Simulation summary

As measured, Ti (P63/mmc) has a plasma energy of 2.52 eV (Drude fit by eye to infrared optical constants).
Task: estimate the DFT (r2SCAN) result for fcc Ti.
Answer: density of states N(E) averaged over approximately E_F ± 0.2 eV 1.570 states/eV per atom, Fermi-surface average of v_F 3.472 10⁵ m/s, ħω_p (directional average) 5.648 eV and direction-averaged ρλ 5.907 10⁻¹⁶ Ω m²

Task: estimate the DFT (PBEsol) result for trigonal CdZnS2 in P3m1.
Answer: c33 126.0 GPa, c44 19.80 GPa, ν_VRH 0.344, v_L (polycrystal) 4.630 km/s, transverse elastic wave velocity in the polycrystal 2.259 km/s and θ_D from the mean sound velocity 269.8 K

Measurements on LiZnP (F-43m) find a volume of 16.08 Å³/atom (diffraction).
Task: estimate the DFT-LDA result for LiZnP in F-43m.
Answer: V/N 14.6 A^3/atom

Experimentally, unstrained ZrC (Fm-3m) has a zone-centre TO phonon of 13 THz, or 434 cm⁻¹ (zone-centre optical mode, TO and LO not distinguished).
Task: estimate the DFT-LDA result for rock-salt ZrC in Fm-3m (+3% biaxial strain in the (001) plane, other dimensions held) (remark: without LO-TO splitting).
Answer: maximum zone-center phonon frequency (no LO-TO splitting) 455 cm-1

Q: What does DFT (PBEsol) give for wurtzite CdSe in P6_3mc (at p = 4 GPa)?
A: The volumetric strain is -6.365 %.

Task: estimate the DFT (r2SCAN) result for trigonal Al3PAs2 in P3m1.
Answer: harmonic average of the effective mass of holes over crystal directions 0.304 m₀

As measured, BN (F-43m) at ambient pressure has a volume of 5.91 Å³/atom (diffraction).
Task: estimate the DFT (PBEsol) result for wurtzite BN (at p = 9 GPa).
Answer: V/N 5.8 A^3/atom

Experiment gives Au (Fm-3m) a resistivity of 2.21 μΩ cm (at 293 K).
Q: What does DFT (r2SCAN) give for tetragonal Au in I4/mmm?
A: The electrical resistivity at 300 K is 2.9 μΩ·cm.

When MgCu2 (Fd-3m) is measured, the band gap is 0 eV (a metal, no gap).
Q: What does DFT (r2SCAN) give for hexagonal MgCu2 in P6/mmm?
A: The calculated electronic band gap is 0.00 eV.

Task: estimate the HSE06@PBE result for MgZn2Se3 in I-4m2.
Answer: calculated min. direct gap 2.670 eV

Experimentally, SrS (Fm-3m) has a smallest direct gap of 4.83 eV (NaCl type, single crystal, 2 K, direct gap at X point).
Task: estimate the GW (G0W0 from PBE) result for rock-salt SrS in Fm-3m.
Answer: calculated min. direct gap 4.409 eV

Task: estimate the GLLB-SC result for CaC2-I in I4/mmm (+3% uniaxial strain along [110]).
Answer: calculated min. direct gap 4.165 eV